rVV10 predicts that Hf3TaSe8 (P-3m1) has a density of states within about 0.4 eV of the Fermi level of 0.259 states/eV per atom.
hybrid DFT (HSE06) predicts that La3S4 (R-3m) (remark: doubtful: it includes the strain energy of another functional's geometry) has a formation energy of -2.26 eV per atom. In the lab, La3S4 (I-43d) shows a formation enthalpy of -401 kcal/mol (298 K).
SevenNet-0 (machine-learned potential) predicts that double perovskite tricalcium tungstate (biaxially strained by +1.5% in the (100) plane) has a volume of 13.6 Å³ per atom. In experiments on unstrained Ca3WO6 (P21/c), the volume is 12.91 Å³/atom (diffraction).
DFT-PBEsol predicts that Sr3HfTiMnO9 (P3m1) has a calculated band gap of 1.37 eV.
DFT (LDA) gives Cu2CrCl6 (R3) a density of states within about 0.2 eV of the Fermi level of 0.765 states/eV per atom, a spin polarisation near the Fermi level of 91.53 % and a largest spin moment on one atom of 2.314 μB.
MACE-MPA-0 (machine-learned potential) predicts that CaLaFe4Ge4 (P4/mmm) (remark: doubtful: it relaxed to a cell whose proportions differ from the given one's by over 8%) has a lowest optical phonon at the zone centre (negative if imaginary) of 39.45 cm⁻¹.
DFT (r2SCAN) predicts that Ti3Co13 (P-6m2) (pressure: 4 GPa) (remark: doubtful) has a change in volume of -1.898 %.
hybrid DFT (HSE06) gives scheelite-type yttrium orthovanadate (I4_1/a) a calculated band gap of 4.49 eV. Experiment gives YVO4 (zircon, I41/amd) a band gap of 3.8 eV (single crystal, optical absorption and reflectance).
PET-MAD-S 1.6 (machine-learned potential) gives In2Al2BP5 (Cm) a volume of 20.3 Å³ per atom.
WC predicts that HfAu2 (I4/mmm) has a calculated band gap of 0.00 eV.
DFT (r2SCAN) predicts that MgHfRh4Zn2 (I4mm) has a density of 10.66 g/cm³, a mean distance to the nearest neighbour of 2.630 Å, a lattice constant a of 6.165 Å and a lattice constant c of 12.21 Å.
hybrid DFT (HSE06) gives YZn2Al (P6_3/mmc) (keeping the YPd2Al lattice) a density of states within about 0.2 eV of the Fermi level of 0.175 states/eV per atom, a shear modulus (Hill average) of 50.09 GPa, a Young's modulus (Hill average) of 124.5 GPa, an elastic constant C11 of 153.0 GPa, an elastic constant C12 of 63.69 GPa and an elastic constant C13 of 49.36 GPa.